| formula | symmetry | case | theory | result | observed |
|---|---|---|---|---|---|
| Cu2ZnSiS4 (CZSiS) | Pmn21 | - | PBEsol+D3 | volume 17.5 Å³/atom | volume = 18.26 Å³/atom (296 K, diffraction) |
| Be6 O1 S5 | P31m | +0.8% biaxial strain parallel to (0001) | LDA | computed smallest direct gap 3.937 eV | - |